Calculated properties

With r²SCAN, we obtain for LaTh4As5 [C2/m, no. 12] a V/N of 27.6 Å³ per atom.
With r²SCAN, we obtain for tin diselenide (SnSe2) [Fd-3m, no. 227] (level: amset, length: 16, thickness: 5, oxide: 1, gates: 2, supply: 0.7, off: -8) a polar optical phonon scattering rate (lower of the electron and hole values) of 78.5 per ps.
With r²SCAN, we obtain for Mg3ZnSe4 [P-43m, no. 215] a max. principal κL (300 K, BTE, r2SCAN) of 16.26 W m-1 K-1.
Calculations on YZr2Sn [Fm-3m, no. 225] with r²SCAN yield a second-largest principal plasma energy ħω_p as a fraction of the largest of 1, a solar absorptance of a flat surface of 43 %, a light transmittance τv of a layer of thickness 200 nm under daylight illumination of 0.00 %, a plasmonic quality factor −ε1/ε2 at 555 nm of 0.06, a reflectance R at λ = 555 nm of 49 % and a variation of reflectance R with polarisation at 555 nm of 0 points.
Calculations on Y4GaGe3 [Pmm2] with r²SCAN yield a compression modulus of 83 GPa.
With r²SCAN, we obtain for SbTeCl [P3m1] a shear modulus G of 11 GPa and a modulus of elasticity in tension of 28 GPa.
With r²SCAN, we obtain for CaCd4In [P6/mmm, no. 191] a ΔHf of -0.21 eV per atom.
With r²SCAN, we obtain for Ti5NbC3 [C2/m, no. 12] a magnetic moment of 0.00 μB per atom.
With r²SCAN, we obtain for the (001) facet of Ni12Pt3Al [P4/mmm, no. 123] a surface energy of 2.35 J m-2.
As measured, Co2TiGa (Fm-3m) has a saturation moment per atom of 0.188 μB (L2_1). Calculations on Heusler Co2TiGa with r²SCAN yield a magnetic moment of 0.00 μB per atom.
Calculations on the (100) facet of BiMnO(AsO4) [P-1, no. 2] with r2SCAN+U yield a surface energy of 0.48 J m-2.
With r²SCAN, we obtain for sodium perchlorate (NaClO4) [Pnma, no. 62] a magnetic moment of 0.00 μB per atom.
Calculations on the (10-12) facet of Er5HgTl3 [P6_3/mcm, no. 193] with r²SCAN yield a surface energy of 1.12 J m-2.
Calculations on Ta2Se2S [P2_1/m, no. 11] with r²SCAN yield a calculated bandgap of 0.00 eV.
With phonons at Γ and the response to a field (r2SCAN+rVV10), we obtain for Hg2Zn2TeS3 [C2] an ε_static as supplied to AMSET of 15.2 and an effective polar-optical-phonon (POP) energy of 20 meV.
Calculations on Sr3Zn2P4 [C2/m] with Boltzmann equation in r2SCAN+rVV10 (remark: without scattering by electrons) yield a ratio of largest to smallest principal lattice thermal conductivity at 300 K from the phonon Boltzmann equation at the r²SCAN level of 1.43, a minimum over directions of the lattice thermal conductivity κl at 300 K from r2SCAN Boltzmann transport of 3.12 W m-1 K-1 and a lattice thermal conductivity (κxx + κyy + κzz)/3 at 300 K (r2SCAN, BTE) of 3.75 W m-1 K-1.
Calculations on the (010) surface of Ag2CdSiSe3S [Cm] with r²SCAN yield a surface energy of 0.41 J m-2.
Calculations on cadmium tin phosphide chalcopyrite with HSE yield a lattice thermal conductivity along the most conductive direction at 300 K from the Boltzmann transport equation with HSE06 of 20.26 W m-1 K-1.
With DD-r2SCANH with spin-orbit coupling, we obtain for MgSnAsP [I2_12_12_1, no. 24] a DD-r²SCANH direct–fundamental gap difference Eg,dir − Eg of 0.00 eV.
Calculations on Ta4Nb4Ru [I4/mmm, no. 139] with r2SCAN+rVV10 yield a V/N of 17.2 Å³ per atom.
In experiments on Zn3Ta2O8 (C2/c), the band gap is 4.5 eV (powder, UV-Vis diffuse reflectance). With HSE, we obtain for Zn3Ta2O8 [C2/c, no. 15] a calculated Eg^dir of 5.40 eV, a calculated band gap with SOC of 5.40 eV, a crystallographic density Dx of 7.09 g cm⁻³ and an energy relative to competing phases of -14 meV atom⁻¹.
Calculations on the (001) surface of HfTiO4 [P-1] with r²SCAN yield an E_vac − E_VBM of 8.07 eV.
Calculations on the (20-1) facet of Al2Te5 [C2/m, no. 12] with r2SCAN+rVV10 yield an E_vac − E_VBM of 5.04 eV.
With r2SCAN with independent particles and HSE06's gap, we obtain for Zn5SeS4 [I-4m2, no. 119] an Abbe coefficient of 17.9, a polarization-dependent absorption edge shift of 0.08 eV, a high-frequency dielectric constant ε∞ in the independent-particle approximation of 5.40, a photovoltaic efficiency limit for an absorber thickness of 500 nm of 2.8 % and an α(589 nm) of 0.00 per μm.